DFT results

At the DFT (r2SCAN) level, wurtzite-stannite Cu2MgSiS4 shows a bulk modulus of 80 GPa.

At the DFT (r2SCAN) level, BCN [P2/m] shows a bulk modulus of 400 GPa.

At the DFT (r2SCAN) level, LaNiSb [F-43m] shows a bulk modulus of 84 GPa.

At the DFT (r2SCAN) level, NiSi [Pmmn] shows a bulk modulus of 186 GPa. In experiments on NiSi (Pmmn), the bulk modulus is 162 GPa (powder, 300 K, diamond anvil cell XRD to 44 GPa).

At the r²SCAN+D4 level, arsenic triselenide (As2Se3) [Pnma] shows a bulk modulus of 23 GPa. Experiment gives As2Se3 (amorphous) a bulk modulus of 14 GPa (adiabatic).

According to r²SCAN+rVV10, Mg4(BH4)(BO3)2F [P21/c] has a bulk modulus of 84 GPa.

At the r²SCAN+rVV10 level, Mn3AgAsTe2 [Imm2] shows a bulk modulus of 28 GPa.

According to DFT (r2SCAN), Ca3LaFe4Si4 [P4mm] has a bulk modulus of 62 GPa.

At the DFT (r2SCAN) level, LiSc2O3 [Immm] shows a bulk modulus of 160 GPa.

According to r²SCAN+U, Ba5Mn3Os2O15 [R-3m] has a bulk modulus of 114 GPa.

At the r²SCAN+U+rVV10 level, Ni3Ti5Cl24 [C2/m] shows a bulk modulus of 16 GPa.

According to DFT (r2SCAN), Pd6BiSe2 [I4mm] has a bulk modulus of 99 GPa.